Calculated properties

1. GdSF in P4/nmm: r2SCAN meta-GGA largest local spin magnetic moment μ_spin 6.968 μ_B
2. Mn5S4Se in Cm, on the lattice of Cd5S4Se: r2SCAN meta-GGA largest local spin magnetic moment μ_spin 4.586 μ_B
3. Cs2NiPdCoS4 in C2/m: r2SCAN0 largest local spin magnetic moment μ_spin 1.168 μ_B, alloy formation enthalpy from the Fmmm parent compounds Cs2Pd2CoS4 and Cs2Ni2CoS4 -14.93 meV/atom
4. Ca2FeO3 in P-3m1: DFT (PBEsol) largest local spin magnetic moment μ_spin 3.524 μ_B
5. CrIn2SbO8 in Cmmm, on the lattice of MoIn2SbO8: r2SCAN-L largest local spin magnetic moment μ_spin 1.216 μ_B
6. BaIrF6 in R-3m, +0.75% biaxial strain in the (11-20) plane: r2SCAN meta-GGA (remark: doubtful: the cells may be in different spin or electronic states, so their differences needn't come from the stated change) largest local spin magnetic moment μ_spin 0.596 μ_B, strain energy -14.77 meV/atom, average in-plane stress (tensile positive) 0.295 GPa
7. Hg2Mn2S3Te in Pm, on the lattice of Pb2Mn2S3Te: r2SCAN meta-GGA largest local spin magnetic moment μ_spin 4.327 μ_B
8. AlFeB2O6 in R-3: PBEsol+SOC (remark: not the ground state) largest local spin magnetic moment μ_spin 4.055 μ_B, largest absolute orbital contribution to an atom's magnetic moment 0.018 μ_B
9. CrCl3 in R-3c, on the lattice of MoCl3: mTASK largest local spin magnetic moment μ_spin 3.304 μ_B [experiment: CrCl3 (R-3): ordered moment 2.86 μB (for Cr, at 5.5 K, by neutron diffraction, on a single crystal)]
10. VF2Cl2 in P2/c, at 4.5 GPa: r2SCAN+rVV10 largest local spin magnetic moment μ_spin 0.906 μ_B
11. GdGa3O6 in R3, +2.4% uniaxial strain along [0001], other dimensions held: LDA+U largest local spin magnetic moment μ_spin 6.861 μ_B
12. AgFeS2 (silver iron sulfide) in I-4: mTASK largest local spin magnetic moment μ_spin 3.815 μ_B
13. CdMoF6 in R-3, on the lattice of ZnMoF6: r2SCAN meta-GGA largest local spin magnetic moment μ_spin 1.267 μ_B
14. Pb2Fe2OS2F2 in I4/mmm, -3% biaxial strain in the (001) plane: HSE06 hybrid DFT largest local spin magnetic moment μ_spin 3.427 μ_B, strain energy 18.77 meV/atom, average in-plane stress (tensile positive) -6.194 GPa
15. FeTaO4 (iron(III) tantalate) in F222: r2SCAN+rVV10 largest local spin magnetic moment μ_spin 3.946 μ_B [experiment: FeTaO4 (P42/mnm): ordered moment 2.96 μB (for Fe, 77 K)]
16. LaMnSbO6 in P312, -3% biaxial strain in the (10-10) plane: DFT (PBEsol) largest local spin magnetic moment μ_spin 2.483 μ_B, strain energy 16.44 meV/atom, average in-plane stress (tensile positive) -6.762 GPa
17. InGeCrF6 in P3, +1.5% uniaxial strain along [11-20], other dimensions held: rVV10 largest local spin magnetic moment μ_spin 2.473 μ_B, strain energy 0.705 meV/atom, uniaxial stress (tension positive) 0.911 GPa
18. Ba2IrNiO6 in Fm-3m, +3% biaxial strain in the (001) plane: HSE06 hybrid DFT largest local spin magnetic moment μ_spin 1.788 μ_B
19. SrMn2NAs in Cmcm: SOGGA largest local spin magnetic moment μ_spin 2.490 μ_B
20. PbRuF6 in R-3: r2SCAN meta-GGA largest local spin magnetic moment μ_spin 1.317 μ_B
21. MnSnF6 in P-1, on the lattice of CuSnF6: SCAN+rVV10 largest local spin magnetic moment μ_spin 4.615 μ_B
22. ilmenite-type MnNiO3: PBEsol+SOC largest local spin magnetic moment μ_spin 2.507 μ_B, largest absolute orbital contribution to an atom's magnetic moment 0.112 μ_B [experiment: ordered moment 2.2 μB (for Mn, neutron diffraction)]
23. VGeO4 in I-4, -3% uniaxial strain along [001]: HISS largest local spin magnetic moment μ_spin 0.799 μ_B, strain energy 2.574 meV/atom, uniaxial stress (tension positive) -1.408 GPa
24. BaTiMnBi2O in Pmmm: HSE06 hybrid DFT (remark: doubtful: the cells may be in different spin or electronic states, so their differences needn't come from the stated change) largest local spin magnetic moment μ_spin 4.218 μ_B
25. RuAuF6 in R-3: r2SCAN meta-GGA (remark: not the ground state) largest local spin magnetic moment μ_spin 1.691 μ_B
26. MgMoBr6 in R-3: DFT (PBEsol) (remark: doubtful) largest local spin magnetic moment μ_spin 1.552 μ_B
27. hexagonal gadolinium oxide, -2.4% biaxial strain in the (10-10) plane: TASK largest local spin magnetic moment μ_spin 6.744 μ_B
28. Fr2MoCuI6 in Fm-3m, at 1 GPa: WC (remark: not the ground state) largest local spin magnetic moment μ_spin 2.294 μ_B
29. Mn3ZnS2Te2 in Pm, +3.6% shear strain between [001] and [010]: HSE06 hybrid DFT largest local spin magnetic moment μ_spin 4.526 μ_B, strain energy 1.305 meV/atom, tangential stress 0.440 GPa
30. PbCrF6 in R-3, on the lattice of CaCrF6: r2SCAN meta-GGA (remark: doubtful: the cell isn't fully relaxed) largest local spin magnetic moment μ_spin 1.726 μ_B
31. rhombohedral BiFeO3 in R3c, -1% uniaxial strain along [0001]: DFT (PBEsol) largest local spin magnetic moment μ_spin 3.512 μ_B, strain energy 0.467 meV/atom, uniaxial stress (tension positive) -1.235 GPa [experiment: unstrained BiFeO3 (perovskite, R3c): ordered moment 3.7 μB (for Fe, neutron diffraction)]
32. EuAgTeF in P4/nmm, on the lattice of EuAgSeF: r2SCAN meta-GGA largest local spin magnetic moment μ_spin 6.790 μ_B